{"formula": "Rb5AgC2O6F2", "sg": "Pm", "xc": "hybrid DFT (HSE06)", "calculated smallest direct gap [eV]": 3.799}
{"formula": "B₃NP₂", "sg": "Imm2", "case": "uniaxially strained by +3% along [010]", "xc": "hybrid DFT (HSE06)", "calculated smallest direct gap [eV]": 1.858}
{"formula": "S₃Sb₆Se₂Te₄", "sg": "Cm", "xc": "HSE06+D3(BJ)", "calculated smallest direct gap [eV]": 0.526}
{"formula": "As₂Ge₂S₅", "sg": "P-3m1", "xc": "DD-r2SCANH", "calculated smallest direct gap [eV]": 0.777}
{"formula": "scandium(III) selenide", "sg": "R-3c", "xc": "DD-r2SCANH+SOC", "calculated smallest direct gap [eV]": 2.095, "lab value": "Sc2Se3 (Fddd): band gap 2.13 eV"}
{"formula": "cubic sodium sulfide", "xc": "hybrid DFT (HSE06)", "calculated smallest direct gap [eV]": 3.474}
{"formula": "Lu3Y2GaN6", "sg": "P-6m2", "case": "on the lattice of Sc3Y2GaN6", "xc": "hybrid DFT (HSE06)", "calculated smallest direct gap [eV]": 2.302}
{"formula": "phosphonium bromide", "sg": "P4/nmm", "case": "shear strain of +3% between the [100] and [001] directions", "xc": "HSE06+D3", "calculated smallest direct gap [eV]": 5.455, "energy relative to the unstrained cell [meV/atom]": 0.409, "shear stress [GPa]": 0.327}
{"formula": "Cd₇MgTe₈", "sg": "P3m1", "xc": "DFT (PBEsol)", "calculated smallest direct gap [eV]": 0.874}
{"formula": "As₂GaIn₄P₃", "sg": "Imm2", "case": "in the unit cell of In₄GaP₃Sb₂", "xc": "HISS", "calculated smallest direct gap [eV]": 0.712}
{"formula": "Cd2Sn2S3Se", "sg": "R3m", "case": "on the lattice of Pb2Sn2S3Se", "xc": "hybrid DFT (HSE06)", "calculated smallest direct gap [eV]": 0.984}
{"formula": "O₆PbSc₂Zr", "sg": "R3", "xc": "MS2", "calculated smallest direct gap [eV]": 3.267}
{"formula": "rock-salt zinc oxide", "sg": "Fm-3m", "case": "+1.5% biaxial (110) strain at constant perpendicular cell length", "xc": "hybrid DFT (HSE06)", "calculated smallest direct gap [eV]": 3.410, "lab value": "unstrained ZnO (wurtzite, P63mc): band gap 3.2 eV"}
{"formula": "Sc2GaAl2N5", "sg": "R3m", "xc": "hybrid DFT (HSE06)", "calculated smallest direct gap [eV]": 2.788, "hole mass (harmonic mean over directions) [m_e]": 0.713, "shear modulus (Hill average) [GPa]": 161.8, "Young's modulus (Hill average) [GPa]": 397.2, "elastic constant C11 [GPa]": 496.1, "elastic constant C12 [GPa]": 138.4}
{"formula": "zinc titanium nitride", "sg": "I-42d", "xc": "PBE0", "calculated smallest direct gap [eV]": 4.436}
{"formula": "CaCdNaSb", "sg": "F-43m", "xc": "DFT (PBEsol)", "calculated smallest direct gap [eV]": 0.255}
{"formula": "Au₃Cl₃Cs₃KRb₂", "sg": "Cm", "xc": "CAM-B3LYP", "calculated smallest direct gap [eV]": 5.773}
{"formula": "InNaSe₂", "sg": "P-3m1", "xc": "DSH", "calculated smallest direct gap [eV]": 2.425}
{"formula": "Cd₃Se₂Te", "sg": "Pmm2", "case": "in the unit cell of Hg₃Se₂Te", "xc": "DFT (PBEsol)", "calculated smallest direct gap [eV]": 0.285}
{"formula": "Cu₂LaS₄Y", "sg": "P-3m1", "case": "biaxial ε∥ = -0.75%, (11-20) plane", "xc": "hybrid DFT (HSE06)", "calculated smallest direct gap [eV]": 3.427}
{"formula": "Mg₃O₈Si₂Zn", "sg": "P-3m1", "xc": "DSH", "calculated smallest direct gap [eV]": 8.195}
{"formula": "magnesium peroxide", "sg": "Pa-3", "case": "uniaxially strained by -3% along [001]", "xc": "hybrid DFT (HSE06)", "calculated smallest direct gap [eV]": 6.663, "energy relative to the unstrained cell [meV/atom]": 6.450, "uniaxial stress, positive in tension [GPa]": -7.426, "lab value": "MgO2 (Pa-3): optical gap 4.41 eV (nanostructure, UV-Vis absorption)"}
{"formula": "zinc metagermanate", "sg": "Amm2", "xc": "evGW0@r2SCAN", "calculated smallest direct gap [eV]": 4.461}
{"formula": "F₈LaLi₅", "sg": "I-4m2", "xc": "MN12-SX", "calculated smallest direct gap [eV]": 9.335}